{"compound": "tetragonal Au2Ti", "space_group": "P4/nmm", "method": "hybrid DFT (HSE06)", "DOS near EF (about ±0.2 eV) [states/eV per atom]": 0.409}
{"compound": "B2 MnZn", "space_group": "Pm-3m", "system": "on the lattice of MnAl", "method": "PBEsol+DMFT", "highest long-lived on-site d-electron moment in the paramagnetic (PM) phase [μ_B]": 3.193, "maximum short-time (τ = 0) d-shell moment [μ_B]": 3.385}
{"compound": "monoclinic Sn2GePb5", "space_group": "Pm", "system": "(001) plane strained biaxially by +4.5%, remaining dimensions unchanged", "method": "DFT (r2SCAN)", "lowest zone-centre optic mode frequency (negative when imaginary) [cm⁻¹]": 20.60}
{"compound": "TiCr2", "space_group": "Fd-3m", "system": "+1.5% biaxial strain in the (001) plane", "method": "DFT (r2SCAN)", "remark": "without LO-TO splitting", "highest-frequency Γ mode without LO–TO splitting [cm⁻¹]": 399}
{"compound": "Cd4HgSTe4", "space_group": "R3m", "method": "TASK", "hole eff. mass (directional harmonic avg.) [mₑ]": 0.233}
{"compound": "C-type lutetium disilicate", "system": "under 12 GPa", "method": "DFT (r2SCAN)", "unit-cell parameter a [Å]": 6.679, "unit cell dimension b [Å]": 8.467, "lattice constant c [Å]": 4.621, "mass per unit volume [g cm⁻³]": 6.705, "average distance from each atom to its closest neighbor [Å]": 1.704, "shortest bond length from O to its first coordination sphere [Å]": 1.597, "expt.": "Lu2Si2O7 (C2/m): a = 6.762, b = 8.835, c = 4.711 Å (293 K, X-ray diffraction, on the paper's own axes); Lu2Si2O7 (thortveitite type, monoclinic, C2/m) at ambient pressure: density = 6.23 g/cm³"}
{"compound": "trigonal Ti3NbSb2P2", "space_group": "P3m1", "method": "DFT (r2SCAN)", "DOS near EF (about ±0.2 eV) [states/eV per atom]": 0.407}
{"compound": "Ni5Ge", "space_group": "C2/m", "method": "DFT-PBEsol", "remark": "without LO-TO splitting", "highest-frequency Γ mode without LO–TO splitting [cm⁻¹]": 298}
{"compound": "tetragonal ordered Ge0.375Si0.625", "space_group": "P-4m2", "system": "(110) plane strained biaxially by +3.6%, remaining dimensions unchanged", "method": "DFT-PBEsol", "average distance from each atom to its closest neighbor [Å]": 2.439, "shortest bond length from Si to its first coordination sphere [Å]": 2.419, "largest Si–ligand distance in the first coordination shell [Å]": 2.455}
{"compound": "orthorhombic Al2ZrZn3Ir6", "space_group": "Immm", "system": "(100) plane strained biaxially by +1.5%, remaining dimensions unchanged", "method": "DFT (r2SCAN)", "remark": "without LO-TO splitting", "highest-frequency Γ mode without LO–TO splitting [cm⁻¹]": 304}
{"compound": "orthorhombic ordered In0.5Ga0.5As0.25Sb0.75", "space_group": "Pmm2", "system": "(100) plane strained biaxially by +2%, remaining dimensions unchanged", "method": "SevenNet-0 (machine-learned potential)", "lowest zone-centre optic mode frequency (negative when imaginary) [cm⁻¹]": 39.84}
{"compound": "gallium(III) antimonide", "system": "under biaxial strain of +2% in the (001) plane", "method": "PET-OMat-S (machine-learned potential)", "remark": "without LO-TO splitting", "highest-frequency Γ mode without LO–TO splitting [cm⁻¹]": 204, "expt.": "unstrained GaSb (zinc blende, F-43m): highest zone-centre phonon = 225.6 cm⁻¹ (Raman scattering)"}